DFT results

Ba4CaTe5 in No. 166 (in the unit cell of Ba4SrTe5) was studied in sX-LDA, where its calculated electronic band gap equals 1.93 eV.
Within PBE0-1/3, kesterite-type Cu2ZnGeS4 is found to have a calculated electronic band gap of 3.39 eV. In the lab, Cu2ZnGeS4 (I-4) shows a band gap of 2.07 eV (300 K, optical transmission).
Within vdW-DF-cx, CdZnSSe in No. 156 is found to have a calculated electronic band gap of 0.74 eV. Experiment gives Cd0.5Zn0.5S0.5Se0.5 (wurtzite, P63mc) a band gap of 2.43 eV (film, 300 K, optical transmission).
Within LC-ωPBE, NaIrS2 in No. 166 is found to have a calculated electronic band gap of 7.48 eV.
Within rev-vdW-DF2, TiZrGe in No. 46 is found to have a calculated electronic band gap of 0.00 eV.
SnGeSi3 in No. 160 was studied in HSE06 hybrid DFT, where its calculated electronic band gap equals 0.31 eV.
Within AM05, K2CaCdSb2 in No. 115 (+2.4% [100] uniaxial strain, lateral dimensions fixed) is found to have a calculated electronic band gap of 0.70 eV.
Within r2SCAN+rVV10, LuAlTa2O8 in No. 10 is found to have a calculated electronic band gap of 2.87 eV.